{"compound": "Zn₂SSe", "space_group": "Cm, No. 8", "system": "shear strain of +5.4% between the [001] and [010] directions", "method": "HSE06@PBE", "theoretical minimum direct energy gap [eV]": 2.675}
{"compound": "Cu₂Mn₂AsSb", "space_group": "P4mm, No. 99", "system": "+1.2% uniaxial strain parallel to [001]", "method": "MACE-MPA-0 (machine-learned potential)", "remark": "not the ground state", "mean atomic volume [Å^3/atom]": 16.1}
{"compound": "YGa₂", "space_group": "P6/mmm, No. 191", "lab value": "volume 21.10 Å³/atom (diffraction)", "method": "DFT-PBE", "mean atomic volume [Å^3/atom]": 21.2}
{"compound": "Y₅Pd₂Bi", "space_group": "I4/mcm, No. 140", "method": "DFT-PBEsol", "ΔHf [eV/atom]": -0.72}
{"compound": "ZrVTa₂Ti₂C₆", "space_group": "P3m1, No. 156", "system": "(0001)-plane biaxial strain: -3%, cell clamped out of plane", "method": "DFT-PBE", "remark": "doubtful: it includes the strain energy of another functional's geometry", "elastic strain energy [meV per atom]": 77.16}
{"compound": "chalcopyrite copper gallium diselenide", "system": "under 3 GPa", "lab value": "CuGaSe2 (I-42d) at ambient pressure: volume 21.76 Å³/atom (293 K, diffraction)", "method": "PET-OMat-S (machine-learned potential)", "mean atomic volume [Å^3/atom]": 21.6}
{"compound": "TlCrVO₅", "space_group": "Pmn2₁, No. 31", "method": "PBE+U", "magnetic moment per atom [Bohr magnetons per atom]": 0.25}
{"compound": "Ag₄CuNiIn₂", "space_group": "Pmm2, No. 25", "method": "DFT (r2SCAN)", "ΔHf [eV/atom]": 0.04}
{"compound": "LaYAl₂O₆", "space_group": "R32, No. 155", "system": "biaxially strained by -1.2% in the (0001) plane", "method": "DFT-PBE", "theoretical band-gap energy [eV]": 4.53}
{"compound": "MgZnO2", "space_group": "R-3m", "system": "-2% uniaxial strain along [1-100]", "method": "DFT-PBE", "mean atomic volume [Å^3/atom]": 9.8}
{"compound": "palladium disulfide", "space_group": "Pbca, No. 61", "system": "biaxially strained by -2.4% in the (001) plane", "method": "vdW-DF-C09", "D(E) averaged from about 0.4 eV below to about 0.4 eV above EF [states/eV per atom]": 0.207, "elastic strain energy [meV per atom]": 4.968, "average of the two in-plane principal stresses (tension taken as positive) [GPa]": -2.419}
{"compound": "NiFe", "space_group": "R3̄m, No. 166", "system": "biaxially strained by +1% in the (0001) plane", "lab value": "unstrained Fe0.5Ni0.5 (alloy, Fm-3m): saturation moment per atom 1.65 μB (magnetisation)", "method": "DFT (r2SCAN)", "magnetic moment per atom [Bohr magnetons per atom]": 1.75}
{"compound": "MgCo₃O₄", "space_group": "Pm, No. 6", "method": "DFT-PBEsol", "ΔHf [eV/atom]": -1.14}
{"compound": "Mn₅Co₃Pt₂", "space_group": "P4/mmm, No. 123", "method": "MACE-MPA-0 (machine-learned potential)", "polycrystalline shear modulus in the Voigt-Reuss-Hill approximation [GPa]": 81.22, "Hill-averaged Young's modulus [GPa]": 212.4, "stiffness matrix element C11 [GPa]": 249.7, "stiffness matrix element C12 [GPa]": 123.3, "stiffness matrix element C13 [GPa]": 168.9, "stiffness matrix element C33 [GPa]": 245.8}
{"compound": "Mn₄GaAlB₄", "space_group": "C2/m, No. 12", "system": "biaxially strained by +0.5% in the (010) plane", "method": "DFT (LDA)", "D(E) averaged from about 0.2 eV below to about 0.2 eV above EF [states/eV per atom]": 0.692, "spin polarization near the Fermi level [%]": 18.11, "maximum spin magnetic moment on a single atom [μB]": 0.318}
{"compound": "RuCoPtAl3", "space_group": "P4mm", "method": "DFT-PBE", "magnetic moment per atom [Bohr magnetons per atom]": 0.05}